Computed values

Al$_{6}$N$_{5}$As in R3, +1% biaxial strain in (0001), no Poisson relaxation; DD-RSH-CAM; calculated band gap 3.34 eV
C$_{6}$Cl$_{2}$N$_{2}$S$_{4}$ in P2$_{1}$/c, pressure: 2 GPa; r²SCAN+D3(BJ); CBM effective mass 1.15 mₑ
intermetallic NpNi$_{2}$ in R$\bar{3}$m; DFT-PBEsol; lattice constant a 4.867 Å; unit-cell edge length c 12.12 Å; ρ 14.20 g/cm3; mean nearest-neighbour (NN) spacing 2.568 Å
intermetallic PdNiSn$_{4}$ in P4/mmm, uniaxial strain ε = +1.5% along [001]; SOGGA; atomic volume 20.9 A^3/atom
chalcopyrite copper aluminum disulfide in I$\bar{4}$2d, [100]–[001] shear strain: +4.5%; PBEsol+D3(BJ); harmonic mean of the directional hole effective masses 0.747 mₑ; vs observed: unstrained CuAlS2 (I-42d): hole mass 1.1 m_e (single crystal, heavy holes, topmost valence band V1, from exciton translation mass 1.0-1.3, exciton reflectivity analysis)
intermetallic Fe$_{5}$GaAl$_{2}$ in I4/mmm; PBEsol+DMFT; calculated band gap 0.00 eV
MnCo2Ge in Fm-3m, +3% biaxial strain in the (001) plane, other dimensions held; hybrid DFT (HSE06); magnetization M 1.58 μB per atom; vs observed: unstrained MnCo2Ge (Fm-3m): saturation moment per atom 1.272 μB (polycrystal, saturation magnetisation from M-H loops at 5 K)
Nb$_{5}$C$_{4}$N in R$\bar{3}$m, pressure: 5 GPa; r²SCAN+SOC; atomic volume 11.0 A^3/atom
intermetallic Pd$_{5}$Ag in C2/m, +2% biaxial strain in (001), no Poisson relaxation; DFT-PBEsol; D(E) averaged from about 0.2 eV below to about 0.2 eV above E$_{F}$ 1.769 states/eV per atom; elastic strain energy 14.79 meV per atom; average in-plane stress (tensile positive) 7.425 GPa
scandium indium selenide ScInSe$_{2}$ in R$\bar{3}$m; DFT-PBEsol; formation energy from the elements -1.18 eV atom⁻¹
intermetallic Fe$_{2}$CoPt in I4/mmm; vdW-DF2; magnetization M 1.84 μB per atom
Zn$_{7}$S$_{5}$SeTe in R3m; DFT (r2SCAN); atomic volume 17.6 A^3/atom
intermetallic Sc$_{4}$Li$_{3}$Zn in P4/mmm; DFT (r2SCAN); atomic volume 20.6 A^3/atom
FeCo2Ge4 in C2/m; MACE-MPA-0 (machine-learned potential); bulk modulus K 84 GPa
Sr5O4Se in C2/m; DFT-PBEsol (remark: doubtful); CBM effective mass 0.35 mₑ
rubidium vanadium nitride RbVN$_{2}$ in Fd$\bar{3}$m; hybrid DFT (HSE06); atomic volume 17.3 A^3/atom